First-principles data

GaAl(H2S)BrCl5·H2O [P1] (gap: G0W0) was studied in the Bethe-Salpeter equation (on r2SCAN's bands), where its lowest singlet exciton binding energy from the Bethe–Salpeter equation equals 1.769 eV, its energy separation from S1 to the first bright excitonic state equals 0.000 meV, its energy of the first non-dark singlet exciton relative to the lowest singlet equals 0.000 meV, its total oscillator strength of the first bright excitonic transition equals 0.11 per nm³, its oscillator strength of the first bright exciton along its strongest polarization direction equals 0.3 per nm³ and its singlet–triplet energy gap ΔEST equals 361.9 meV.
Within the Bethe-Salpeter equation (on r2SCAN's bands), HfTiSn2O6 [R3m] (gap: G0W0) is found to have a lowest singlet exciton binding energy from the Bethe–Salpeter equation of 0.362 eV, an E(first bright exciton) − E(S1) of 0.000 meV, an energy of the first non-dark singlet exciton relative to the lowest singlet of 0.000 meV, a total oscillator strength of the first bright excitonic transition of 0.15 per nm³, an oscillator strength of the first bright exciton along its strongest polarization direction of 0.2 per nm³ and a singlet–triplet energy gap ΔEST of 45.4 meV.
Within the Bethe-Salpeter equation (on r2SCAN's bands), CrKr₂F₁₀ [R3̄m] is found to have a lowest singlet exciton binding energy from the Bethe–Salpeter equation of 2.023 eV, an energy separation from S1 to the first bright excitonic state of 426 meV, an energy of the first non-dark singlet exciton relative to the lowest singlet of 426 meV, a total oscillator strength of the first bright excitonic transition of 0.13 per nm³, an oscillator strength of the first bright exciton along its strongest polarization direction of 0.2 per nm³ and a singlet–triplet energy gap ΔEST of 603.8 meV.
K₂NaAlH₂F₄ [I4/mmm] was studied in the Bethe-Salpeter equation (on r2SCAN's bands), where its lowest singlet exciton binding energy from the Bethe–Salpeter equation equals 1.613 eV, its energy separation from S1 to the first bright excitonic state equals 0.000 meV, its energy of the first non-dark singlet exciton relative to the lowest singlet equals 0.000 meV, its total oscillator strength of the first bright excitonic transition equals 6.07 per nm³, its oscillator strength of the first bright exciton along its strongest polarization direction equals 18.2 per nm³ and its singlet–triplet energy gap ΔEST equals 1081.1 meV.
Within the Bethe-Salpeter equation (on r2SCAN's bands), BaPbV2O7 [P21/c] (gap: G0W0) is found to have a lowest singlet exciton binding energy from the Bethe–Salpeter equation of 1.398 eV, an energy separation from S1 to the first bright excitonic state of 380 meV, an energy of the first non-dark singlet exciton relative to the lowest singlet of 6 meV, a total oscillator strength of the first bright excitonic transition of 0.11 per nm³, an oscillator strength of the first bright exciton along its strongest polarization direction of 0.3 per nm³ and a singlet–triplet energy gap ΔEST of 273.1 meV.
SbAsO₄ [P2₁/m] was studied in the Bethe-Salpeter equation (on r2SCAN's bands), where its lowest singlet exciton binding energy from the Bethe–Salpeter equation equals 0.682 eV, its energy separation from S1 to the first bright excitonic state equals 0.000 meV, its energy of the first non-dark singlet exciton relative to the lowest singlet equals 0.000 meV, its total oscillator strength of the first bright excitonic transition equals 4.98 per nm³, its oscillator strength of the first bright exciton along its strongest polarization direction equals 14.9 per nm³ and its singlet–triplet energy gap ΔEST equals 460.7 meV.
Within the Bethe-Salpeter equation (on r2SCAN's bands), BeI₂ [Ibam] is found to have a lowest singlet exciton binding energy from the Bethe–Salpeter equation of 0.651 eV, an energy separation from S1 to the first bright excitonic state of 415 meV, an energy of the first non-dark singlet exciton relative to the lowest singlet of 0.000 meV, a total oscillator strength of the first bright excitonic transition of 0.27 per nm³ and an oscillator strength of the first bright exciton along its strongest polarization direction of 0.8 per nm³.
Within the Bethe-Salpeter equation (on r2SCAN's bands), Sr₂RuC₁₈H₁₈Br₆ [P3̄] is found to have a lowest singlet exciton binding energy from the Bethe–Salpeter equation of 1.990 eV, an energy of the first non-dark singlet exciton relative to the lowest singlet of 1849 meV and a singlet–triplet energy gap ΔEST of 481.6 meV.
Within the Bethe-Salpeter equation (on r2SCAN's bands), Li6PdSc2O7 [P-1] is found to have a lowest singlet exciton binding energy from the Bethe–Salpeter equation of 2.310 eV, a singlet–triplet energy gap ΔEST of 450.5 meV, an energy of the first non-dark singlet exciton relative to the lowest singlet of 1680 meV and an energy separation from S1 to the first bright excitonic state of 1744 meV.
Within the Bethe-Salpeter equation (on r2SCAN's bands), Na4UO5 [I4/m] is found to have a lowest singlet exciton binding energy from the Bethe–Salpeter equation of 2.015 eV, an energy separation from S1 to the first bright excitonic state of 959 meV, an energy of the first non-dark singlet exciton relative to the lowest singlet of 959 meV, a total oscillator strength of the first bright excitonic transition of 0.37 per nm³, an oscillator strength of the first bright exciton along its strongest polarization direction of 0.6 per nm³ and a singlet–triplet energy gap ΔEST of 514.2 meV.
columbite TiO₂ was studied in the Bethe-Salpeter equation (on r2SCAN's bands), where its lowest singlet exciton binding energy from the Bethe–Salpeter equation equals 0.460 eV, its energy separation from S1 to the first bright excitonic state equals 0.000 meV, its energy of the first non-dark singlet exciton relative to the lowest singlet equals 0.000 meV, its total oscillator strength of the first bright excitonic transition equals 3.60 per nm³, its oscillator strength of the first bright exciton along its strongest polarization direction equals 10.8 per nm³ and its singlet–triplet energy gap ΔEST equals 42.7 meV. Measurements on TiO2 (P42/mnm) find an exciton binding of 0.004 eV (by wavelength-modulated optical absorption, on a single crystal).
Within the Bethe-Salpeter equation (on r2SCAN's bands), Na₉CoSi₆O₁₈ [R3̄] is found to have a lowest singlet exciton binding energy from the Bethe–Salpeter equation of 3.922 eV, an energy of the first non-dark singlet exciton relative to the lowest singlet of 3120 meV and a singlet–triplet energy gap ΔEST of 773.3 meV.
TeOBr₂ [Imm2] was studied in the Bethe-Salpeter equation (on r2SCAN's bands), where its lowest singlet exciton binding energy from the Bethe–Salpeter equation equals 0.319 eV, its singlet–triplet energy gap ΔEST equals 354.2 meV, its oscillator strength of the first bright exciton along its strongest polarization direction equals 0.6 per nm³, its total oscillator strength of the first bright excitonic transition equals 0.18 per nm³, its energy of the first non-dark singlet exciton relative to the lowest singlet equals 0.000 meV and its energy separation from S1 to the first bright excitonic state equals 0.000 meV.
CeOBr2 [P63/mmc] was studied in the Bethe-Salpeter equation (on r2SCAN's bands), where its lowest singlet exciton binding energy from the Bethe–Salpeter equation equals 0.359 eV, its oscillator strength of the first bright exciton along its strongest polarization direction equals 2.6 per nm³, its total oscillator strength of the first bright excitonic transition equals 1.75 per nm³, its energy of the first non-dark singlet exciton relative to the lowest singlet equals 60 meV and its energy separation from S1 to the first bright excitonic state equals 60 meV.
Within the Bethe-Salpeter equation (on r2SCAN's bands), BONH2 [P-1] is found to have a lowest singlet exciton binding energy from the Bethe–Salpeter equation of 1.958 eV, a singlet–triplet energy gap ΔEST of 212.4 meV, an oscillator strength of the first bright exciton along its strongest polarization direction of 25.5 per nm³, a total oscillator strength of the first bright excitonic transition of 8.51 per nm³, an energy of the first non-dark singlet exciton relative to the lowest singlet of 125 meV and an energy separation from S1 to the first bright excitonic state of 125 meV.
Within the Bethe-Salpeter equation (on r2SCAN's bands), Rb₃CuO₂F₂ [Immm] is found to have a lowest singlet exciton binding energy from the Bethe–Salpeter equation of 2.371 eV, a singlet–triplet energy gap ΔEST of 620.4 meV, an oscillator strength of the first bright exciton along its strongest polarization direction of 12.0 per nm³, a total oscillator strength of the first bright excitonic transition of 4.00 per nm³, an energy of the first non-dark singlet exciton relative to the lowest singlet of 1457 meV and an energy separation from S1 to the first bright excitonic state of 1457 meV.
Rb₂AgAsSe₄ [Fddd] was studied in the Bethe-Salpeter equation (on r2SCAN's bands), where its lowest singlet exciton binding energy from the Bethe–Salpeter equation equals 0.452 eV and its energy of the first non-dark singlet exciton relative to the lowest singlet equals 0.000 meV.
TeSeO₄ [P4₂/m] was studied in the Bethe-Salpeter equation (on r2SCAN's bands), where its lowest singlet exciton binding energy from the Bethe–Salpeter equation equals 0.659 eV, its energy separation from S1 to the first bright excitonic state equals 0.000 meV, its energy of the first non-dark singlet exciton relative to the lowest singlet equals 0.000 meV, its total oscillator strength of the first bright excitonic transition equals 5.14 per nm³, its oscillator strength of the first bright exciton along its strongest polarization direction equals 15.4 per nm³ and its singlet–triplet energy gap ΔEST equals 508.9 meV.
Within the Bethe-Salpeter equation (on r2SCAN's bands), Ti(NH₃)₂(CH₄)F₄·H₂O [P1] (gap: G0W0) is found to have a lowest singlet exciton binding energy from the Bethe–Salpeter equation of 3.043 eV, an energy separation from S1 to the first bright excitonic state of 1414 meV, an energy of the first non-dark singlet exciton relative to the lowest singlet of 0.000 meV and a singlet–triplet energy gap ΔEST of 244.4 meV.
Within the Bethe-Salpeter equation (on r2SCAN's bands), (C₂H₆)(CH₄)(HCl)₂(PCl₂F) [P1̄] is found to have a lowest singlet exciton binding energy from the Bethe–Salpeter equation of 2.644 eV, a singlet–triplet energy gap ΔEST of 1407.9 meV, an oscillator strength of the first bright exciton along its strongest polarization direction of 1.3 per nm³, a total oscillator strength of the first bright excitonic transition of 0.44 per nm³, an energy of the first non-dark singlet exciton relative to the lowest singlet of 0.000 meV and an energy separation from S1 to the first bright excitonic state of 0.000 meV.
Within the Bethe-Salpeter equation (on r2SCAN's bands), KAcS₂ [Fd3̄m] is found to have a lowest singlet exciton binding energy from the Bethe–Salpeter equation of 0.400 eV, a singlet–triplet energy gap ΔEST of 80.2 meV, an energy of the first non-dark singlet exciton relative to the lowest singlet of 121 meV and an energy separation from S1 to the first bright excitonic state of 147 meV.
K₂Cu₃S₂Cl [R3̄m] was studied in the Bethe-Salpeter equation (on r2SCAN's bands), where its lowest singlet exciton binding energy from the Bethe–Salpeter equation equals 0.422 eV, its energy separation from S1 to the first bright excitonic state equals 0.000 meV, its energy of the first non-dark singlet exciton relative to the lowest singlet equals 0.000 meV, its total oscillator strength of the first bright excitonic transition equals 2.17 per nm³, its oscillator strength of the first bright exciton along its strongest polarization direction equals 3.2 per nm³ and its singlet–triplet energy gap ΔEST equals 32.9 meV.
CaMg(O₂)₂ [P2₁/c] (gap: G0W0) was studied in the Bethe-Salpeter equation (on r2SCAN's bands), where its lowest singlet exciton binding energy from the Bethe–Salpeter equation equals 2.829 eV, its energy separation from S1 to the first bright excitonic state equals 1837 meV, its energy of the first non-dark singlet exciton relative to the lowest singlet equals 0.000 meV, its total oscillator strength of the first bright excitonic transition equals 0.26 per nm³, its oscillator strength of the first bright exciton along its strongest polarization direction equals 0.8 per nm³ and its singlet–triplet energy gap ΔEST equals 1159.8 meV.
CdCN₂ [P6₃/mmc] was studied in the Bethe-Salpeter equation (on r2SCAN's bands), where its lowest singlet exciton binding energy from the Bethe–Salpeter equation equals 0.434 eV and its energy of the first non-dark singlet exciton relative to the lowest singlet equals 434 meV.
Within the Bethe-Salpeter equation (on r2SCAN's bands), K2NiF4-type Rb₂CdCl₄ is found to have a lowest singlet exciton binding energy from the Bethe–Salpeter equation of 0.952 eV, an energy separation from S1 to the first bright excitonic state of 0.000 meV, an energy of the first non-dark singlet exciton relative to the lowest singlet of 0.000 meV, a total oscillator strength of the first bright excitonic transition of 1.41 per nm³, an oscillator strength of the first bright exciton along its strongest polarization direction of 2.1 per nm³ and a singlet–triplet energy gap ΔEST of 132.5 meV.
Li₃CoTa₂O₈ [C2/m] was studied in the Bethe-Salpeter equation (on r2SCAN's bands), where its lowest singlet exciton binding energy from the Bethe–Salpeter equation equals 2.021 eV, its energy separation from S1 to the first bright excitonic state equals 1874 meV, its energy of the first non-dark singlet exciton relative to the lowest singlet equals 1689 meV, its total oscillator strength of the first bright excitonic transition equals 0.12 per nm³, its oscillator strength of the first bright exciton along its strongest polarization direction equals 0.3 per nm³ and its singlet–triplet energy gap ΔEST equals 649.0 meV.
Within the Bethe-Salpeter equation (on r2SCAN's bands), Nd₂O₂(SO₄) [C2/c] is found to have a lowest singlet exciton binding energy from the Bethe–Salpeter equation of 1.167 eV, an energy separation from S1 to the first bright excitonic state of 0.000 meV, an energy of the first non-dark singlet exciton relative to the lowest singlet of 0.000 meV, a total oscillator strength of the first bright excitonic transition of 1.47 per nm³, an oscillator strength of the first bright exciton along its strongest polarization direction of 4.4 per nm³ and a singlet–triplet energy gap ΔEST of 132.1 meV.
Rb6PdGe2S8 [P-1] was studied in the Bethe-Salpeter equation (on r2SCAN's bands), where its lowest singlet exciton binding energy from the Bethe–Salpeter equation equals 1.505 eV, its energy of the first non-dark singlet exciton relative to the lowest singlet equals 883 meV and its singlet–triplet energy gap ΔEST equals 430.7 meV.
Ca(OH)Br [P63mc] was studied in the Bethe-Salpeter equation (on r2SCAN's bands), where its lowest singlet exciton binding energy from the Bethe–Salpeter equation equals 0.525 eV, its energy separation from S1 to the first bright excitonic state equals 0.000 meV and its energy of the first non-dark singlet exciton relative to the lowest singlet equals 0.000 meV.
C12H10 [P21/c] was studied in the Bethe-Salpeter equation (on r2SCAN's bands), where its lowest singlet exciton binding energy from the Bethe–Salpeter equation equals 1.431 eV, its energy separation from S1 to the first bright excitonic state equals 310 meV, its energy of the first non-dark singlet exciton relative to the lowest singlet equals 310 meV and its singlet–triplet energy gap ΔEST equals 1096.9 meV.
Within the Bethe-Salpeter equation (on r2SCAN's bands), SmHgW₂O₈ [P2₁/c] is found to have a lowest singlet exciton binding energy from the Bethe–Salpeter equation of 0.879 eV, an energy separation from S1 to the first bright excitonic state of 2 meV, an energy of the first non-dark singlet exciton relative to the lowest singlet of 0.000 meV, a total oscillator strength of the first bright excitonic transition of 1.27 per nm³, an oscillator strength of the first bright exciton along its strongest polarization direction of 3.8 per nm³ and a singlet–triplet energy gap ΔEST of 685.9 meV.
CuScGaF₇ [P1̄] was studied in the Bethe-Salpeter equation (on r2SCAN's bands), where its lowest singlet exciton binding energy from the Bethe–Salpeter equation equals 2.346 eV, its energy of the first non-dark singlet exciton relative to the lowest singlet equals 1085 meV and its singlet–triplet energy gap ΔEST equals 690.8 meV.